Calculated properties

Mg2GeO4 (P-3m1)
functional: GGA-PBEsol
softest optical mode frequency at q = 0 (negative if unstable): 121.5 cm^-1
average electronic part of the relative permittivity: 3.212
static refractive index n(0) averaged over directions: 1.792
optical anisotropy Δn (n_e − n_o): 0.070
measured: Mg2GeO4 (spinel, Fd-3m): refractive index = 1.768 (at 589 nm)

Al1 As1 In3 P3 (Pmm2)
functional: r²SCAN
ΔE_f: -0.45 eV per atom

Cd1 Cs1 Sb1 (P63/mmc)
functional: PBEsol+D3(BJ)
mean atomic volume: 36.7 Å³/atom

Ag1 Sc1 Y1 Zn1 (F-43m)
functional: r²SCAN
calculated density: 5.977 g/cm³
mean NN distance: 3.026 Å
lattice parameter a: 6.988 Å
mean distance d_avg of the 8 nearest atoms from the Zn site: 3.026 Å

Al1 Pd2 Ta1 (P4/mmm), +2% biaxial (001) strain at constant perpendicular cell length
functional: LDA
computed electronic band gap: 0.00 eV

Al1 B2 Sb3 (P3m1)
functional: LDA
N(E) within ~0.2 eV of E_F: 0.153 states/eV per atom

Au1 Ba1 Mg2 (Cmcm)
functional: MACE-MPA-0 (machine-learned potential)
ΔE_f: -0.45 eV per atom

Hg3 S1 Se2 (P3m1)
functional: HSE06
computed electronic band gap: 0.00 eV

Al1 In1 P1 Sb1 (Pmc21)
functional: HISS+SOC
bulk modulus: 68 GPa

MoCuAl4 (I4/mmm)
functional: PET-MAD-S 1.6 (machine-learned potential)
elastic stiffness c44: 60.41 GPa
VRH Poisson's ratio: 0.259
longitudinal sound velocity v_l (polycrystalline): 6.229 km s⁻¹
aggregate shear-wave velocity V_S: 3.551 km s⁻¹
Debye temperature derived from elastic moduli: 452.7 K

S3 Sb4 Se1 Te2 (R3m), +1.8% [11-20]/[1-100] shear strain
functional: r²SCAN+D3(BJ)
computed electronic band gap: 0.21 eV

gamma-cuprous bromide (F-43m), at a pressure of 1 GPa
functional: HSE06
mean atomic volume: 23.1 Å³/atom
measured: CuBr (F-43m) at ambient pressure: volume = 23.09 Å³/atom (diffraction)

Ba1 Ga6 (P4/mmm)
functional: LDA
remark: doubtful: it includes the strain energy of another functional's geometry
ΔE_f: -0.27 eV per atom

Cd3 Te5 Zn2 (I-4m2)
functional: GGA-PBEsol
remark: doubtful: two programs disagree under PBEsol
average electronic part of the relative permittivity: 9.108
static refractive index n(0) averaged over directions: 3.018

Cu2 Rh1 Sc1 (P4/mmm)
functional: LDA
ΔE_f: -0.47 eV per atom

Ag3 Ti2 (C2/m)
functional: EAM (force field)
mean atomic volume: 17.6 Å³/atom